{"compound": "Y₂CoPdO₆", "space_group": "#14", "method": "r2SCAN+U", "largest sphere-integrated spin magnetisation [μB]": 2.52, "stabilization energy of the best altermagnetic state over the best competing magnetic state [meV per magnetic atom]": -3.1}
{"compound": "A15 Cr₃Ge", "method": "DFT (r2SCAN)", "largest sphere-integrated spin magnetisation [μB]": 2.05}
{"compound": "K₂FeF₄", "space_group": "#139", "method": "r2SCAN+U", "largest sphere-integrated spin magnetisation [μB]": 3.44}
{"compound": "GdNiGe₃", "space_group": "#65", "method": "DFT (r2SCAN)", "largest sphere-integrated spin magnetisation [μB]": 7.10}
{"compound": "BiMo₂F₁₁", "space_group": "#72", "method": "r2SCAN+U", "largest sphere-integrated spin magnetisation [μB]": 1.15, "stabilization energy of the best altermagnetic state over the best competing magnetic state [meV per magnetic atom]": -6.7}
{"compound": "Sr₂CoPdO₅", "space_group": "#36", "method": "r2SCAN+U", "largest sphere-integrated spin magnetisation [μB]": 2.39, "stabilization energy of the best altermagnetic state over the best competing magnetic state [meV per magnetic atom]": -31}
{"compound": "YbBr3", "space_group": "C2/m", "method": "r2SCAN+rVV10", "largest sphere-integrated spin magnetisation [μB]": 0.79}
{"compound": "MnTi₄N₅", "space_group": "#139", "method": "DFT (r2SCAN)", "largest sphere-integrated spin magnetisation [μB]": 3.42}
{"compound": "Sr₃Ce₂ThBi₆", "space_group": "#12", "method": "r2SCAN+rVV10", "largest sphere-integrated spin magnetisation [μB]": 0.71}
{"compound": "FeRh₂Cu", "space_group": "#225", "method": "DFT (r2SCAN)", "largest sphere-integrated spin magnetisation [μB]": 3.36}
{"compound": "SrLaCuGaO₅", "space_group": "#8", "method": "r2SCAN+U", "largest sphere-integrated spin magnetisation [μB]": 0.60, "average spin splitting in the highest 1 eV of occupied states [eV]": 0.005, "mean spin-splitting energy over the first 1 eV of the unoccupied bands [eV]": 0.001, "stabilization energy of the best altermagnetic state over the best competing magnetic state [meV per magnetic atom]": 0.1}
{"compound": "Sn₃VBr₈", "space_group": "#166", "method": "r2SCAN+U+rVV10", "largest sphere-integrated spin magnetisation [μB]": 2.61}
{"compound": "V₅Ga", "space_group": "#65", "method": "DFT (r2SCAN)", "largest sphere-integrated spin magnetisation [μB]": 0.98}
{"compound": "Ra₂AcRuO₆", "space_group": "#12", "method": "DFT (r2SCAN)", "largest sphere-integrated spin magnetisation [μB]": 1.63}
{"compound": "LaFe₂Al₈", "space_group": "#55", "method": "DFT (r2SCAN)", "largest sphere-integrated spin magnetisation [μB]": 1.73, "stabilization energy of the best altermagnetic state over the best competing magnetic state [meV per magnetic atom]": -18}
{"compound": "rubidium hexachlorotechnetate(IV)", "space_group": "#225", "method": "r2SCAN+rVV10", "largest sphere-integrated spin magnetisation [μB]": 2.06}
{"compound": "CuTcCl₆", "space_group": "#12", "method": "r2SCAN+U+rVV10", "largest sphere-integrated spin magnetisation [μB]": 1.97}
{"compound": "chromium diboride", "space_group": "#194", "method": "DFT (r2SCAN)", "largest sphere-integrated spin magnetisation [μB]": 0.31, "experiment": "CrB2 (P6/mmm): ordered moment = 0.5 μB (for Cr, in a cycloidal order, by neutron scattering, on a very thin sample)"}
{"compound": "beryllium chromite", "space_group": "#62", "method": "r2SCAN+U", "largest sphere-integrated spin magnetisation [μB]": 2.46, "average spin splitting in the highest 1 eV of occupied states [eV]": 0.017, "mean spin-splitting energy over the first 1 eV of the unoccupied bands [eV]": 0.027, "stabilization energy of the best altermagnetic state over the best competing magnetic state [meV per magnetic atom]": 0.6, "experiment": "ordered moment = 1.55 μB (for Cr, 4.2 K, Cr I site)"}
{"compound": "Rb₂ReF₇", "space_group": "#15", "method": "DFT (r2SCAN)", "largest sphere-integrated spin magnetisation [μB]": 0.98}
{"compound": "NaGd₂CuS₄", "space_group": "#63", "method": "DFT (r2SCAN)", "largest sphere-integrated spin magnetisation [μB]": 6.96, "stabilization energy of the best altermagnetic state over the best competing magnetic state [meV per magnetic atom]": -2.9}
{"compound": "V₄MnRu", "space_group": "#123", "method": "DFT (r2SCAN)", "largest sphere-integrated spin magnetisation [μB]": 2.29}
{"compound": "MnFe(PO₄)₂", "space_group": "#11", "method": "r2SCAN+U", "largest sphere-integrated spin magnetisation [μB]": 3.99}
{"compound": "Sc₃CrPd₁₂", "space_group": "#123", "method": "DFT (r2SCAN)", "largest sphere-integrated spin magnetisation [μB]": 3.47}